First-principles data

W5Mo2 (Fmmm)
functional: DFT-PBEsol
volume per atom: 15.6 Å3/atom

CrSiTe3 (R-3), isolated sheet, N = 2 layers
functional: WC
net magnetic moment μ: 0.60 μB/atom

ordered CdS0.5Se0.5 (R3m), (11-20)-oriented surface, 6.3 Å thick film
functional: DFT-PBE
remark: doubtful: it includes the strain energy of another functional's geometry
γ_surf: 0.32 J m-2

Pt2Si3 (P6_3/mmc), (0001)-oriented surface, 12.0 Å thick film
functional: PW91
D(E) averaged from about 0.2 eV below to about 0.2 eV above EF: 0.302 states/eV per atom

zinc-blende FeN (F-43m), (110) surface, 10.5 Å film
functional: DFT (r2SCAN)
D(E) averaged from about 0.2 eV below to about 0.2 eV above EF: 0.624 states/eV per atom

Bi2Al4O9 (Pbam), neutral Al vacancy (6-fold site), 30-atom cell
functional: DFT (LDA)
remark: doubtful: the moment doesn't fit the electron count, so bands are partly filled on this k-mesh
net spin magnetic moment per cell: 2.647 μ_B
highest spin magnetic moment among all atomic sites: 0.494 μ_B

HfTiO4 (Cm), N substituting for O (next to 1 Hf and 2 Ti), 12.5% N
functional: revPBE
net spin magnetic moment per cell: 1 μ_B
highest spin magnetic moment among all atomic sites: 0.693 μ_B

α-SeSn (Pnma), isolated sheet, N = 2 layers
functional: DFT (LDA)
IP: 4.61 eV
expt.: SeSn (orthorhombic (GeS-type, Pnma)): ionisation energy = 4.92 eV ((100) face, XPS secondary cut-off)

Ge2PdPt (Pmn2_1), (100)-oriented surface, 9.1 Å thick film
functional: DFT (r2SCAN)
D(E) averaged from about 0.2 eV below to about 0.2 eV above EF: 0.448 states/eV per atom

CoIrSi2 (P2_1), (100)-oriented surface, 9.1 Å thick film
functional: DFT-PBEsol
γ_surf: 2.54 J m-2

Ru2Si2Y (I4/mmm), substitutional Ge on the Si site (Ge_{Si}), sublattice concentration 1/10
functional: DFT-PBEsol
D(E) averaged from about 0.4 eV below to about 0.4 eV above EF: 0.521 states/eV per atom

Cl4MgNa2 (Pbam), (100)-oriented surface, 10.3 Å thick film
functional: PET-MAD-S 1.6 (machine-learned potential)
γ_surf: 0.40 J m-2

PbTh, (11-20)-oriented slab, around 9 angstroms thick, outermost lead swapped out for germanium
functional: DFT (r2SCAN)
E_vac − EF: 3.01 eV

Sb2Se2Te (R3m), isolated sheet, N = 3 layers
functional: PBE+D3(BJ)
mean nearest-neighbour distance: 2.910 Å
thickness between the outermost atoms: 26.13 Å
mean layer spacing: 9.589 Å

Al2CuNi (P4/mmm), (110)-oriented surface, 8.3 Å thick film
functional: SevenNet-0 (machine-learned potential)
γ_surf: 0.97 J m-2

NbS2 (P6_3/mmc)
functional: PBE+D3(BJ)
volume per atom: 18.2 Å3/atom